Within r2SCAN, the (110) facet of MgAgAs-type BiPtPr is found to have a work function of 3.46 eV. MoYN3 [C2/c, monoclinic] was studied in r2SCAN, where its volume equals 14.9 Å³ per atom. delafossite silver ferrite [R-3m, rhombohedral] was studied in r2SCAN+U, by a search for non-collinear orders, where its net moment with spins free to turn equals 0.00 μB per formula unit. As measured, Cd2BaAs2 (P-3m1) has a band gap of 0.4 eV (CaAl2Si2-type trigonal, ceramic, four-probe electrical resistivity versus temperature). Within HSE06, CaAl2Si2-type Cd2BaAs2 is found to have a theoretical band gap of 0.99 eV. Within r2SCAN, the (110) surface of Mn5Ir [Cmmm] is found to have a surface energy of 1.96 J/m². Within r2SCAN, RhCr8 [I4/mmm, tetragonal] is found to have a density of 7.25 g/cm³, an energy above competing phases of 54 meV/atom, a cohesive energy of 3.68 eV/atom and a states at Fermi level of 0.64 per eV per atom. sodium cerate (Na2CeO3) [C2/c, monoclinic] was studied in HSE06, where its theoretical band gap equals 4.36 eV. ScO2H [R-3m, rhombohedral] was studied in r2SCAN, where its volume equals 10.0 Å³ per atom. gahnite (zinc aluminate) was studied in an optimally tuned hybrid (PBE-based), where its tuned share of exact exchange at short range equals 33.9 % and its spread of the Wannier function that it's tuned on equals 0.84 Å². Within r2SCAN, GaIr4Mn2Ge [R-3m, rhombohedral] is found to have a magnetic moment of 1.14 μB per atom. Within derived from DFT (r2SCAN), Cd3Li2O4 [C2/m, monoclinic] is found to have a band gap of the r2SCAN run from which G0W0 starts of 0.78 eV. FeTi3As2 [P-4m2, tetragonal] was studied in r2SCAN+DMFT at 600 K with a fixed double counting, paramagnetic, where its paramagnet's gap by DMFT equals 0.0 eV, its mass enhancement by DMFT equals 1.37, its electronic heat capacity coefficient γ by DMFT, per formula unit equals 15.1 mJ/(mol K²), its instantaneous local moment by DMFT equals 1.848 μB and its lasting local moment by DMFT equals 0.56 μB. ThTl2Te3 [C2/m, monoclinic] (temperature: 300, doping: 20) was studied in r2SCAN, where its complexity factor with 10²⁰ electrons per cm³ at 300 K equals 2.9, its ratio of the best axis's peak power factor with electrons at 300 K to the worst axis's at that doping equals 1.7, its complexity factor with 10²⁰ holes per cm³ at 300 K equals 0.7 and its ratio of the best axis's peak power factor with holes at 300 K to the worst axis's at that doping equals 19.1. Ni3Cs4F10 [Cmce, orthorhombic] was studied in r2SCAN+U, where its largest atomic moment equals 1.73 μB, its magnetisation equals 0.00 T and its lead of parallel spins over the best other order equals -14 meV per magnetic atom. cubic quadruple perovskite Mn7SrO12 was studied in r2SCAN+U, where its largest atomic moment equals 3.46 μB, its magnetisation equals 1.54 T, its size of the spin polarisation at Fermi level equals 100 % and its lead of parallel spins over the best other order equals 23 meV per magnetic atom. Within r2SCAN, the (111) surface of Co3CuN [Pm-3m] is found to have a surface energy of 1.99 J/m². As measured, LiGaO2 (Pna21) has a band gap of 5.6 eV (powder, optical band gap). alpha-lithium gallate was studied in GW (G0W0 from r2SCAN), where its theoretical band gap equals 6.87 eV. Within diffusion Monte Carlo on cohesion (with LDA's fixed nodes), Ba2SrAs2O8 [R-3m, rhombohedral] is found to have a cohesive energy by diffusion Monte Carlo of 5.14 eV per atom. TlBi2F7 [P21/c] was studied in r2SCAN+rVV10, where its formation energy equals -2.47 eV per atom. Within r2SCAN, rubidium disulfide (Rb2S2) [P-62m, hexagonal] is found to have a bulk modulus of 18 GPa. Within r2SCAN, the (10-12) facet of Ru2Ba5O10 [P63/mmc, hexagonal] is found to have a surface energy of 0.83 J/m². The (10-13) facet of hexagonal GST-147 was studied in r2SCAN+rVV10, where its surface energy equals 0.38 J/m². AlTcFe2 [Fm-3m, cubic] was studied in r2SCAN, by a search for non-collinear orders, where its net moment with spins free to turn equals 0.00 μB per formula unit. Within r2SCAN+U+rVV10, CuY2Ge4O12 [P-1, triclinic] is found to have a density of 4.85 g/cm³ and an energy above competing phases of 49 meV/atom. Cu2InAlSe4 [I-4] was studied in HSE06, where its theoretical band gap equals 1.50 eV. Experimentally, Be2Fe (P63/mmc) has a band gap of 0 eV (a metal, no gap). Within r2SCAN+DMFT at 600 K with a fixed double counting, paramagnetic, C14 Be2Fe is found to have a paramagnet's gap by DMFT of 0.0 eV, a largest instantaneous local moment along one axis by DMFT of 1.88 μB and a lasting local moment by DMFT of 0.89 μB. TiScN2 [R-3m, rhombohedral] was studied in r2SCAN, where its shear modulus equals 193 GPa and its Young's modulus equals 462 GPa. Within r2SCAN, Pd6FeTi [P4/mmm, tetragonal] is found to have a volume of 14.6 Å³ per atom. Within r2SCAN, orthorhombic CoMnSi [Pnma, orthorhombic] is found to have a formation energy of -0.46 eV per atom. The (100) facet of Al2Ag9Sr [I41/amd, tetragonal] was studied in r2SCAN, where its surface energy equals 0.96 J/m². scheelite-type strontium molybdate [I41/a, tetragonal] was studied in HSE06, where its theoretical least direct gap equals 5.25 eV. Experiment gives BiCuOSe (P4/nmm) a bulk modulus of 83 GPa (powder, synchrotron XRD in diamond anvil cell). bismuth copper oxyselenide (BiCuOSe) [P4/nmm, tetragonal] was studied in r2SCAN, where its bulk modulus equals 86 GPa.